LDA predicts that a (010) slab of monoclinic ScCu2InO4 in C2/m, No. 12 (6.4 Å thick layer) has a specific surface energy of 1.13 J m⁻².

PET-OMat-S (machine-learned potential) gives a P substitutional (PSi) in silicon-I (1 out of 54) a substitution energy E_sub of 0.06 eV.

r2SCAN+D3(BJ) predicts that a (110) slab of cubic SbNa3 in Fm-3m, No. 225 (10.7 Å thick layer) has an IP of 3.36 eV. When SbNa3 (P63/mmc) is measured, the ionisation energy is 3.1 eV (film, effective photoemission threshold of photocathode).

PBEsol gives Al on the Ni site (AlNi) in trigonal NiCuSb2 in P-3m1, No. 164 (with 16.7% aluminum) an electronic density of states near the Fermi level (within about 0.4 eV) of 0.414 states/eV per atom.

PBEsol predicts that a neutral Al-site vacancy (VAl) (3-fold site) in rhombohedral Al2CS in R3m, No. 160 (28-atom host supercell, chemical potentials taken from the elemental phases) has a formation enthalpy of 6.07 eV.

PBE predicts that the neutral Si self-interstitial (Si_i) in monoclinic ordered Sn0.25Si0.25Ge0.5 in Pm, No. 6 (supercell of 24 atoms) has an electronic density of states near the Fermi level (within about 0.4 eV) of 0.166 states/eV per atom.

PBEsol gives a neutral Ni-site vacancy (VNi) in cubic NiTi2 in Fm-3m, No. 225 (supercell of 24 atoms) an electronic density of states near the Fermi level (within about 0.4 eV) of 1.627 states/eV per atom.

PBE predicts that orthorhombic ordered Cu3Sn0.5Si0.5 in Pmm2, No. 25 has an electronic density of states near the Fermi level (within about 0.4 eV) of 0.255 states/eV per atom.

rev-vdW-DF2 predicts that a 2D form of monoclinic ordered GeS0.25Se0.25Te0.5 in Pm, No. 6 (layer count 1) has a ΔEf of -0.10 eV atom⁻¹.

HSE06@PBE predicts that a (010) slab of monoclinic In2Hf2O7 in C2/m, No. 12 (13.5 Å thick layer) has an electron affinity of 3.98 eV.

PBEsol gives a (110) slab of body-centered cubic molybdenum (6.7 Å thick layer) a calculated Eg of 0.00 eV. Experiment gives bulk Mo (Im-3m) a band gap of 0 eV (a metal, no gap).

PBEsol gives a neutral Sb-on-Hf antisite in Hf2GaSb3 in P-4m2 (24-atom cell) an electronic density of states near the Fermi level (within about 0.4 eV) of 0.398 states/eV per atom.

HSE06@PBE predicts that a 2D form of Ga3TeSe2 has an IP of 6.02 eV.

SevenNet-l3i5 (machine-learned potential) predicts that the (010) surface of AlBN2 in Cm (8.1 Å film) has a specific surface energy of 1.37 J m⁻².

PBEsol predicts that a neutral Sn-on-Zr antisite in Ba2ZrSnO6 in Fm-3m (40-atom cell, from the pure elements) has a formation enthalpy of 5.60 eV.

PBEsol gives a (110) slab of tetragonal TaZrCN in P4/mmm, No. 123 (9.0 Å thick layer) an electronic density of states near the Fermi level (within about 0.2 eV) of 0.410 states/eV per atom.